{"formula": "Ba₂ZrHfO₆", "sg": "P4/mmm", "case": "under 8 GPa pressure", "xc": "GGA-PBE", "average volume per atom [Å³ per atom]": 14.4}
{"formula": "rock-salt SnAs", "sg": "Fm-3m", "xc": "PET-OMat-S (machine-learned potential)", "average volume per atom [Å³ per atom]": 24.3}
{"formula": "SrZn₅", "sg": "P6/mmm", "experimental value": "SrZn5 (Pnma): volume = 19.59 Å³/atom (diffraction)", "xc": "GGA-PBEsol", "average volume per atom [Å³ per atom]": 17.8}
{"formula": "In₂AsSb", "sg": "P4̄m2", "xc": "GGA-PBEsol", "average volume per atom [Å³ per atom]": 31.4}
{"formula": "Hf₂ZrNiSi₄", "sg": "Pm", "xc": "GGA-PBE", "average volume per atom [Å³ per atom]": 16.6}
{"formula": "1T-TiSe₂", "case": "-2% biaxial strain parallel to (0001)", "experimental value": "unstrained TiSe2 (P-3m1): volume = 21.60 Å³/atom (diffraction)", "xc": "LDA", "average volume per atom [Å³ per atom]": 19.2}
{"formula": "GeBiSbS₄", "sg": "I4̄m2", "xc": "WC", "average volume per atom [Å³ per atom]": 23.5}
{"formula": "LiH", "sg": "Fm3̄m", "case": "+1% biaxial strain parallel to (001)", "experimental value": "unstrained LiH (Fm-3m): volume = 8.45 Å³/atom (diffraction)", "xc": "PET-OMAD-S (machine-learned potential)", "average volume per atom [Å³ per atom]": 7.9}